r2SCAN+rVV10 run on monoclinic AgHgCdTe3 [C2/m, #12] finished: heat of formation = -0.16 eV/atom
r2SCAN+rVV10 run on triclinic K4MgO3 [P-1, #2] finished: heat of formation = -1.66 eV/atom
r2SCANh run on Cu16In8Al7TcS32 [P-4] finished: heat of formation = -0.80 eV/atom
r²SCAN run on trigonal TaNbInC [P-3m1, #164] finished: heat of formation = -0.44 eV/atom
rev-vdW-DF2 run on ScSe3 [Cmcm] finished: heat of formation = -1.06 eV/atom
HSE06 run on monoclinic Na2MgSiTe4 [Pc, #7] finished: heat of formation = -0.71 eV/atom
r²SCAN run on hexagonal TmMg7B16 [P6/mmm, #191] finished: heat of formation = -0.25 eV/atom
r²SCAN run on tetragonal Fe5Zn3Sb [I4/m, #87] finished: heat of formation = 0.12 eV/atom
r²SCAN run on tetragonal NaCoSi [P4/nmm, #129] finished: heat of formation = -0.16 eV/atom
r2SCANh run on tetragonal Ca3Ag8PtV16O48 [P4, #75] finished: heat of formation = -2.23 eV/atom
r2SCAN0 run on monoclinic Y2MgSiO6 [P21/c, #14] finished: heat of formation = -3.52 eV/atom
r²SCAN run on rhombohedral Nb6Ni16Ge3As4 [R-3m, #166] finished: heat of formation = -0.34 eV/atom
r²SCAN run on hexagonal CoRuP2 [P63/mmc, #194] finished: heat of formation = -0.42 eV/atom
r²SCAN run on MgP2 [P41212] finished: heat of formation = -0.48 eV/atom
PBEsol run on rhombohedral Hf12N13 [R-3, #148] finished: heat of formation = -1.87 eV/atom
r²SCAN run on GdPaO4 [I41/amd] finished: heat of formation = -3.97 eV/atom
r²SCAN run on hexagonal Ta7Rh24Pt9 [P-6m2, #187], non-spin-polarized finished: heat of formation = -0.46 eV/atom
r²SCAN run on wadsleyite (Mg2SiO4) finished: heat of formation = -3.06 eV/atom; vs measured: formation enthalpy -2147 kJ/mol, or -3.179 eV/atom (powder, 298 K, drop-solution calorimetry)
HSE06 run on rhombohedral NaTaW3O12 [R-3c, #167] finished: heat of formation = -2.29 eV/atom
r2SCAN+rVV10 run on monoclinic W3Te2Se4 [Cm, #8] finished: heat of formation = -0.42 eV/atom
HSE06 run on monoclinic Ga3Al5O12 [C2/c, #15] finished: heat of formation = -2.70 eV/atom
r2SCAN+rVV10 run on monoclinic Be3BPON4 [P21, #4] finished: heat of formation = -1.57 eV/atom
r²SCAN run on hexagonal Ca15PoS14 [P63/mmc, #194] finished: heat of formation = -2.39 eV/atom
r2SCAN+rVV10 run on Na2InTi(PO4)3 [Cc] finished: heat of formation = -2.56 eV/atom
r²SCAN run on cubic ZrVNi4 [F-43m, #216] finished: heat of formation = -0.30 eV/atom
r²SCAN run on rhombohedral Ca3V2O8 [R-3c, #167] finished: heat of formation = -3.09 eV/atom; vs measured: Ca3V2O8 (R3c): formation enthalpy -3782.5 kJ/mol (298 K)
HSE06 run on orthorhombic SrPbO3 finished: heat of formation = -1.71 eV/atom; vs measured: formation enthalpy -949.4 kJ/mol, or -1.968 eV/atom (powder, 298.15 K, isoperibol solution calorimetry in 6M HCl)
r²SCAN run on Zr2O3S [P21] finished: heat of formation = -3.17 eV/atom
HSE06 run on Gd2TiO5 [Pnma] finished: heat of formation = -3.52 eV/atom
r²SCAN run on LaPd5Te2 [I4/mmm] finished: heat of formation = -0.40 eV/atom
r2SCAN+rVV10 run on monoclinic Ag3Al5S9 [Cc, #9] finished: heat of formation = -0.95 eV/atom
r²SCAN run on KHf2Ta7C9 [P4/mmm] finished: heat of formation = -0.64 eV/atom